Task: estimate the r²SCAN result for Cu2FeSnS4 (space group Fmm2) (+1.5% uniaxial strain along [100]).
Answer: volume 19.9 Å³/atom
Experimentally, unstrained Cu2FeSnS4 (P-42m) has a volume of 19.84 Å³/atom (diffraction).

Task: estimate the r²SCAN result for Cs2OsBr6 (space group Fm-3m).
Answer: magnetic moment 0.22 μB/atom

Task: estimate the GGA-PBE result for tungsten silicide (WSi₂) (space group Fm3̄m).
Answer: formation energy 0.52 eV/atom
Measurements on WSi2 (I4/mmm) find a formation enthalpy of -22.4 kcal/mol (298 K).

Q: What does GGA-PBEsol give for VFeB8 (space group P2/m)?
A: The magnetic moment is 0.02 μB/atom.

Task: estimate the GGA-PBE result for yttrium scandium indium nitride (YSc₂InN₄) (space group I4/mmm) (-4.5% strain applied along the [110] axis).
Answer: volume 12.5 Å³/atom

Task: estimate the GGA-PBEsol result for GaAlPAs (space group R3m).
Answer: volume 21.5 Å³/atom

Task: estimate the GGA-PBE result for ordered Cd₀.₅Zn₀.₅Te (space group R3m) (+1% strain applied along the [112̄0] axis).
Answer: volume 32.9 Å³/atom

Task: estimate the r²SCAN result for Pd6GeSi2 (space group P-6) (at 3 GPa).
Answer: density of states within about 0.2 eV of the Fermi level 0.218 states/eV per atom

Q: What does MACE-MPA-0 (machine-learned potential) give for silver mercury tin selenide (Ag₂HgSnSe₄) (space group I4̄2m)?
A: The formation energy is -0.26 eV/atom.

Q: What does vdW-DF-C09 give for tantalum oxide (Ta₂O₅) (space group Pmm2) (-0.5% strain applied along the [001] axis)?
A: The computed band gap is 1.84 eV.
Experimentally, unstrained Ta2O5 (phase not stated) has a band gap of 4.0 eV (approximate).

Q: What does LDA give for In₂Al₄N₃Sb₃ (space group P3m1) (constrained to the Ga₂Al₄N₃Sb₃ lattice)?
A: The computed band gap is 0.00 eV.

Q: What does GGA-PBE give for B1 ScAs?
A: The density of states within about 0.2 eV of the Fermi level is 0.136 states/eV per atom, the shear modulus (Hill average) is 54.21 GPa, the Young's modulus (Hill average) is 134.4 GPa, the elastic constant C11 is 192.3 GPa, the elastic constant C12 is 32.62 GPa and the elastic constant C44 is 41.65 GPa.

Task: estimate the GGA-PBEsol result for ordered Sc₀.₅In₀.₅N (space group R3̄m).
Answer: volume 11.9 Å³/atom

Q: What does GFN1-xTB (tight binding) give for graphite (C) (space group P6₃/mmc) (biaxially strained by +2% in the (0001) plane)?
A: The energy relative to the unstrained cell is 30.23 meV/atom and the mean in-plane stress, positive in tension is 27.02 GPa.

Task: estimate the MACE-MPA-0 (machine-learned potential) result for calcium silicide (CaSi₂) (space group P4₁32).
Answer: formation energy -0.33 eV/atom
When CaSi2 (R-3m) is measured, the formation enthalpy is -151.04 kJ/mol, or -0.52181 eV/atom.

Q: What does r²SCAN give for GeSnO2 (space group P4/nmm) (remark: doubtful: it includes the strain energy of another functional's geometry)?
A: The formation energy is -1.25 eV/atom.

Q: What does revPBE give for NaLiSO (space group P3m1) (remark: doubtful: it includes the strain energy of another functional's geometry)?
A: The formation energy is -0.94 eV/atom.

Q: What does SCAN give for Fe₆PtNi intermetallic (space group P4/mmm) (+0.75% strain applied along the [110] axis)?
A: The magnetic moment is 2.28 μB/atom.

Q: What does GGA-PBEsol give for VSn2 (space group Fddd)?
A: The density of states within about 0.4 eV of the Fermi level is 0.689 states/eV per atom.

Task: estimate the GW (G0W0@PBE) result for ordered Zr₀.₅Ti₀.₅O₂ (space group P4̄m2).
Answer: computed band gap 3.88 eV
In the lab, Zr0.5Ti0.5O2 (alloy, Pbcn) shows a band gap of 3.65 eV (diffuse reflectance at room temperature).

Q: What does PBE0@PBE give for magnesium silicide (Mg₂Si) (space group Fm3̄m)?
A: The computed band gap is 1.16 eV.
In the lab, it shows a band gap of 0.71 eV (polycrystal).

Task: estimate the r²SCAN result for CuCrPbO4 (space group C2/m).
Answer: largest spin moment on one atom 2.810 μB

Task: estimate the MACE-MPA-0 (machine-learned potential) result for Co₂ZrSn₂ intermetallic (space group I4/mmm).
Answer: volume 18.2 Å³/atom

Task: estimate the GGA-PBE result for tungsten titanium vanadium oxide (WTiV₂O₈) (space group P2/m) (at a pressure of 8 GPa).
Answer: volume 10.3 Å³/atom

Q: What does HSE06@PBE give for t-ZrO₂?
A: The computed smallest direct gap is 6.155 eV.
Experimentally, ZrO2 (tetragonal, P42/nmc) has a smallest direct gap of 5.87 eV (film, nanostructure, 5 nm layers in Al2O3 nanolaminate, Al2O3 absorption subtracted, optical transmission and reflection).

Task: estimate the SevenNet-l3i5 (machine-learned potential) result for a two-dimensional crystal of PbFI (biaxially strained in plane by -0.75%).
Answer: energy relative to the unstrained cell 0.503 meV/atom and mean in-plane stress, positive in tension -0.363 N/m

Q: What does r²SCAN give for ThSbTe (space group P4/nmm) (biaxially strained by +1.5% in the (001) plane)?
A: The density of states within about 0.2 eV of the Fermi level is 0.381 states/eV per atom, the energy relative to the unstrained cell is 4.663 meV/atom and the mean in-plane stress, positive in tension is 1.687 GPa.

Task: estimate the r2SCAN+D3(BJ) result for Al₄PN₃ (space group P4̄3m) (remark: doubtful: so small a gap may close between the k-points).
Answer: computed band gap 0.09 eV

Q: What does GGA-PBE give for ordered Pt₂Ge₀.₅Si₀.₅ (space group C2/m)?
A: The density of states within about 0.4 eV of the Fermi level is 0.355 states/eV per atom.

Task: estimate the LDA result for hafnium vanadium titanium oxide (HfVTiO₆) (space group P3m1) (at a pressure of 5 GPa).
Answer: magnetic moment 0.11 μB/atom

Task: estimate the GGA-PBE result for copper zinc oxide (CuZnO₂) (space group P3m1).
Answer: density 5.526 g/cm³, mean distance to the nearest neighbour 1.982 Å, lattice constant a 3.245 Å, lattice constant c 10.61 Å and mean distance from the Cu site to its 4 nearest neighbours 1.982 Å

Q: What does LDA give for ordered HgTe₀.₅S₀.₅ (space group R3̄m)?
A: The volume is 23.1 Å³/atom.